Task: estimate the PBE+U result for orthorhombic Ba1 Ca1 F6 Mn1 (Aea2).
Answer: largest on-site spin moment 4.670 Bohr magnetons

Q: What does r2SCAN+rVV10 give for an isolated sheet of O2 Sn1 Sr1 (remark: doubtful)?
A: The ionisation energy is 4.72 eV.

Task: estimate the PBE result for trigonal N3 Nb1 Ru1 Ti1 (P3m1).
Answer: density of states N(E) averaged over approximately E$_F$ ± 0.2 eV 0.352 states/eV per atom

Q: What does PBE+D3(BJ) give for monoclinic Nb1 Pt1 Se2 Te2 (P2/m)?
A: The V/N is 24.0 Å^3/atom.

Task: estimate the LDA result for cubic Ag1 Al1 Ni2 (Fm$\bar{3}$m).
Answer: V/N 12.2 Å^3/atom

Task: estimate the r2SCAN result for tetragonal Mn1 Si2 (I4/mcm).
Answer: V/N 12.3 Å^3/atom

Task: estimate the PBEsol result for rhombohedral C1 Ge2 Si2 (R3m) (-1% biaxial strain parallel to (0001)) (remark: doubtful).
Answer: strain-induced change in total energy 2.290 meV per atom

Task: estimate the PBE+D3 result for orthorhombic Al1 As2 Hg2 Na1 (Ibam).
Answer: heat of formation -0.20 eV atom⁻¹

Task: estimate the TPSS result for monoclinic ordered BiSbSe$_{0.5}$Te$_{2.5}$ (Pm).
Answer: computed E$_{gap}$ 0.48 eV

Q: What does WC give for tetragonal Cu1 O2 Sn1 (P4mm) (uniaxial strain ε = +1.5% along [001])?
A: The computed E$_{gap}$ is 0.00 eV.

Task: estimate the PET-OMat-S+D3(BJ) (machine-learned potential) result for trigonal Ga2 Si1 Te1 (P3m1) (-1% biaxial strain parallel to (0001)) (remark: without LO-TO splitting).
Answer: top zone-centre optical mode 382 cm-1

Task: estimate the LDA result for monoclinic Al1 As2 In5 Sb4 (Cm) (remark: doubtful: it includes the strain energy of another functional's geometry).
Answer: heat of formation -0.13 eV atom⁻¹

Q: What does PBEsol give for Li4AgAlSn2 (C2/m)?
A: The mean distance d$_{avg}$ of the 15 nearest atoms from the Li site is 3.187 angstrom.

Q: What does PBE give for Mg (Im-3m)?
A: The V/N is 22.8 Å^3/atom.
When Mg (P63/mmc) is measured, the volume is 23.79 Å³/atom (diffraction).

Q: What does AM05 give for Au2S (Pn-3m) (at 3 GPa) (remark: without LO-TO splitting)?
A: The top zone-centre optical mode is 426 cm-1.

Q: What does rev-vdW-DF2 give for orthorhombic ordered SnS$_{0.25}$Se$_{0.75}$ (Pmm2)?
A: The V/N is 26.1 Å^3/atom.

Q: What does PBEsol give for monoclinic C1 O4 Si1 (P2$_1$)?
A: The heat of formation is -1.86 eV atom⁻¹.

Q: What does PBE+U give for orthorhombic Ca2 Fe1 Ni1 O5 (Ima2)?
A: The largest on-site spin moment is 4.190 Bohr magnetons.

Q: What does LDA give for rhombohedral ordered Si$_{2.5}$Ge$_{0.5}$C$_2$ (R3m) (remark: doubtful: this method may have relaxed the cell to another structure than the given one)?
A: The V/N is 12.1 Å^3/atom.

Q: What does MACE-MPA-0 (machine-learned potential) give for MgCd3Zn2O6 (P3m1)?
A: The heat of formation is -1.51 eV atom⁻¹.

Task: estimate the r2SCAN result for monoclinic Ni2 O13 Rb2 Ta4 (C2/m).
Answer: largest on-site spin moment 1.690 Bohr magnetons

Q: What does PBE give for CsNaF2 (P4/mmm)?
A: The bulk modulus B is 26 GPa.

Task: estimate the PBE result for quartz-type GaPO$_4$ (uniaxial strain ε = -0.5% along [11$\bar{2}$0]).
Answer: average electron effective mass 0.52 mₑ

Task: estimate the PET-OMat-S (machine-learned potential) result for AlYO3 (P3m1) (+1% biaxial strain in the (0001) plane).
Answer: strain-induced change in total energy 2.181 meV per atom and average in-plane stress (σ$_{xx}$ + σ$_{yy}$)/2 (tensile > 0) 2.693 GPa

Q: What does PBEsol give for WC-type VN (P-6m2)?
A: The elastic constant C$_{33}$ is 952.2 GPa and the elastic constant C$_{44}$ is 296.7 GPa.

Task: estimate the revPBE result for Mg2ZnO3 (Immm) (+1% biaxial strain in the (010) plane).
Answer: V/N 10.2 Å^3/atom

Q: What does PBEsol give for tetragonal Co5 Fe2 Ni1 (P4/mmm) (uniaxial strain ε = +2% along [001])?
A: The lattice parameter a is 2.429 angstrom, the lattice parameter c is 14.42 angstrom, the volumetric mass density is 9.078 g/cm^3, the average nearest-neighbor distance ⟨d$_{NN}$⟩ is 2.429 angstrom, the shortest bond length from Ni to its first coordination sphere is 2.429 angstrom and the maximum first-shell bond length around nickel is 2.469 angstrom.

Q: What does GW (G₀W₀@PBE) give for altaite (PbTe)?
A: The computed direct gap E$_g$,dir is 1.015 eV.
In experiments on it, the smallest direct gap is 0.32 eV (rocksalt, 300 K).

Task: estimate the PBE+U result for monoclinic Co1 Li3 Ni4 O8 (C2/m).
Answer: total magnetic moment per atom 0.38 μB/atom

Task: estimate the revTPSS result for rhombohedral P3 Sn1 (R$\bar{3}$m) (at a pressure of 2 GPa).
Answer: density of states N(E) averaged over approximately E$_F$ ± 0.2 eV 0.224 states/eV per atom

Q: What does LDA give for trigonal Al1 As1 B1 Bi1 (P3m1) (in the unit cell of BAlAsSb) (remark: without LO-TO splitting)?
A: The top zone-centre optical mode is 513 cm-1.

Task: estimate the rev-vdW-DF2 result for SnTiSSe3 (P3m1) (on the lattice of SnGeSSe3).
Answer: density of states N(E) averaged over approximately E$_F$ ± 0.2 eV 0.116 states/eV per atom